compound & space group & case & functional & remark & result & experiment \\
\hline
delta-AuSn & - & - & DFT-PBEsol & - & lattice parameter a 4.336 Å; c 5.539 Å & a = 4.328, c = 5.523 Å (hexagonal) \\
GeSi$_2$ & #156 & As on the Si site (next to 4 Si), 1 in 16 & DFT-PBE & doubtful: the moment doesn't fit the electron count, so bands are partly filled on this k-mesh & net magnetic moment of the simulation cell (spin only) 0.585 Bohr magnetons; largest local magnetic moment (spin contribution) 0.027 Bohr magnetons & - \\
TaNbSe$_8$ & #89 & - & PET-OMat-S (machine-learned potential) & - & average volume per atom 22.9 Å³ per atom & - \\
CaCl2-type CaBr$_2$ (001) & #58 & 10.8 Å film & optB86b-vdW & - & electron affinity 2.36 eV & - \\
rhombohedral BN & - & nanosheet, 1 layer & vdW-DF-cx & - & computed VBM–CBM gap 4.54 eV & BN (R3m): optical gap = 6.15 eV (film, 1 layer, 4 K, deep-UV reflectance contrast) \\
Ti$_3$MoAl$_8$ & #38 & neutral Ti on the Al site (next to 8 Al, 2 Mo and 2 Ti), 36-atom cell, from the pure elements & DFT-r2SCAN & - & defect formation energy 0.23 eV & - \\
Y$_2$CdS$_4$ & #141 & In on the Cd site, 1 in 4 & DFT-r2SCAN & - & substitutional energy 0.69 eV & - \\
ReFeAs & #189 & Sn on the As site (3-fold site), 1 in 9 & MACE-MPA-0 (machine-learned potential) & - & substitutional energy 1.30 eV & - \\
MgCdPI & #156 & neutral P vacancy, under -1% of biaxial strain in the (0001) plane (on the ordered crystal's own axes), 36-atom cell, from the pure elements & PET-OMat-S (machine-learned potential) & - & defect formation energy 1.29 eV & - \\
TiTaC$_2$ & #123 & Zr on the Ta site, 1 in 8 & DFT-r2SCAN & - & lattice parameter a 3.130 Å; c 4.415 Å; mean distance between the dopant and its 6 nearest neighbours 2.253 Å; change in average atomic volume 1.160 % & - \\
face-centered cubic Rh (001) & - & 23.0 Å film & PET-MAD-S 1.6 (machine-learned potential) & - & E$_{surf}$ 2.61 J m⁻² & - \\
Nb$_2$W$_2$Mo & #139 & neutral Mo on the Nb site, 25-atom cell & DFT-r2SCAN & - & density of states within about 0.4 eV of the Fermi energy 0.478 states/eV per atom & - \\
Na2CdPb & F-43m & - & DFT-PBE & - & lattice parameter a 7.519 Å; density ρ 5.713 g/cm^3; average nearest-neighbor distance ⟨d$_{NN}$⟩ 3.256 Å; closest atom–atom distance 3.256 Å & a = 7.39 Å (diffraction) \\
In$_5$GaAs$_3$Sb$_3$ & #6 & - & PET-MAD-S 1.6 (machine-learned potential) & - & ΔE$_f$ -0.28 eV atom⁻¹ & - \\
NaAlO$_2$ (010) & #33 & 3.5 Å film & SCAN & - & ionization potential (IP) 5.58 eV & - \\
TlVO$_3$ (010) & #57 & 5.5 Å film & DFT-PBEsol & - & average nearest-neighbor distance ⟨d$_{NN}$⟩ 1.851 Å; separation of the film's two opposite outermost atomic planes 4.836 Å; closest atom–atom distance 1.606 Å & - \\